First-principles data

| crystal | symmetry | system | theory | remark | result | expt. |
|---|---|---|---|---|---|---|
| La3Ru2Ge3 | C2/m | -1% biaxial strain in the (010) plane | DFT-HSE06 | - | cell volume per atom 23 A^3/atom | - |
| Ni2Cu2RhTi | Imm2 | - | DFT-PBEsol | - | compression modulus 209 GPa | - |
| CoPt2Nb | P4/mmm | - | optB86b-vdW+SOC | - | electronic density of states near the Fermi level (within about 0.2 eV) 0.440 states/eV per atom | - |
| Fe6HfGe6 | P6/mmm | - | DFT-PBEsol | - | a-axis lattice constant 4.965 Å; c 7.951 Å; volumetric mass density 9.287 g/cm³; ⟨d_NN⟩ 2.479 Å; shortest bond length from Ge to its first coordination sphere 2.443 Å; longest center-to-vertex distance in the Ge coordination polyhedron 2.713 Å | a = 5.025, c = 8.015 Å (diffraction) |
| PtZrSi | Pnma | uniaxial ε_[100] = +3.6%, ε_⊥ = 0 | optPBE-vdW | - | strain energy 16.75 meV/atom; uniaxial stress (tension positive) 8.463 GPa | - |
| Sc2VAsO8 | I-4 | - | TASK | - | median of the energy distribution of optical transitions 7.747 eV | - |
| CF5NS2 | P-1 | ε_biax = +2% in the (100) plane | r²SCAN+D3(BJ) | - | strain energy -0.267 meV/atom; ⟨σ_∥⟩ (tension positive) 0.391 GPa | - |
| Pt10GaPb | Pmmm | - | PET-MAD-S 1.6 (machine-learned potential) | - | compression modulus 192 GPa | - |
| CH4 | I-43m | at 1 GPa | r²SCANh | - | computed E_g 9.5 eV | - |
| Sc6S2Se2Te5 | C2/m | - | PET-OMAD-S+D3(BJ) (machine-learned potential) | - | cell volume per atom 24 A^3/atom | - |
| V2ZrC | Cmcm | - | PET-OMat-S (machine-learned potential) | - | cell volume per atom 13 A^3/atom | - |
| Pb5Si4C3 | Pm | external pressure of 2 GPa | DFT-HSE06 | - | electronic density of states near the Fermi level (within about 0.4 eV) 0.187 states/eV per atom | - |
| PbCoS2 | P4/nmm | - | DFT-HSE06 | doubtful: it includes the strain energy of another functional's geometry | ΔH_f -0.4 eV per atom | - |
| V3Se2Te4 | P3m1 | - | MS0 | - | magnetic moment 0.3 μB/atom | - |
| NbTaS4 | P2/m | - | r²SCAN+D3(BJ) | - | ΔH_f -1.2 eV per atom | - |
| Ga2S2Te | I41md | +0.5% [100] uniaxial strain | DFT-HSE06 | doubtful: the cell may not be fully relaxed | effective mass of electrons 0.42 m₀ | - |
| Cu3Pt2Co | Pmmm | - | DFT-r2SCAN | - | compression modulus 196 GPa | - |
| HfZr5S6 | P-62m | - | SevenNet-0 (machine-learned potential) | - | lowest q = 0 optical phonon frequency ν_opt (minus sign if imaginary) -99.84 cm^-1 | - |
| HgPd5 | C2/m | - | DFT (LDA) | - | electronic density of states near the Fermi level (within about 0.2 eV) 1.419 states/eV per atom | - |
| MoAl2 | P6422 | - | DFT-PBEsol | doubtful: the cell is unstable against strain in DFT | single-crystal elastic constant C11 258.8 GPa; single-crystal elastic constant C12 98.87 GPa; single-crystal elastic constant C13 81.24 GPa; single-crystal elastic constant C33 354.9 GPa; single-crystal elastic constant C44 -95.05 GPa | - |
| SnHgCu2SSe3 | Amm2 | - | SCAN | - | electronic density of states near the Fermi level (within about 0.4 eV) 0.294 states/eV per atom | - |
| SnLa2Br2 | R-3m | +2% equibiaxial strain in (0001), other strain components zero | HSE12 | - | computed E_g 0.9 eV | - |
| SnPt2GeSe2 | P21 | ε_biax = -4.5% in the (001) plane | MACE-MPA-0 (machine-learned potential) | - | cell volume per atom 19 A^3/atom | - |
| RuZr2Si3 | P63/mmc | - | DFT-PBEsol | - | ΔH_f -0.9 eV per atom | - |
| yavapaiite-type SrGeP2O8 | C2/m | ε_biax = -1.2% in the (001) plane | DFT-HSE06 | - | computed E_g 6.7 eV | - |
| NiCoIr6 | C2/m | ↑↑ spin arrangement | DFT (LDA) | doubtful | cell volume per atom 13 A^3/atom | - |
| CrAgP2S6 | P2/c | +2.4% [001] uniaxial strain | rev-vdW-DF2 | not the ground state | computed E_g 0.7 eV | unstrained CrAgP2S6 (P2/c): optical gap = 1.32 eV (300 K, absorption onset from transmission and reflection) |
| Ga2Ni4La3 | C2/m | ε_biax = +1.6% in the (100) plane | DFT-r2SCAN | - | a-axis lattice constant 10.05 Å; b 4.285 Å; c 8.341 Å; volumetric mass density 7.405 g/cm³; ⟨d_NN⟩ 2.615 Å; shortest bond length from Ni to its first coordination sphere 2.446 Å | - |
| CuGeAsSe | R3m | - | MACE-MPA-0 (machine-learned potential) | without LO-TO splitting | highest Γ-point phonon frequency 256 cm^-1 | - |
| CoZrO3 | R-3 | - | HSE12s | - | magnetic moment 0.6 μB/atom | - |
| Mo3NbSSe7 | P3m1 | - | DFT (LDA) | - | electronic density of states near the Fermi level (within about 0.4 eV) 0.252 states/eV per atom | - |
| YPo | Fm-3m | - | DFT-PBEsol | without LO-TO splitting | highest Γ-point phonon frequency 153 cm^-1 | - |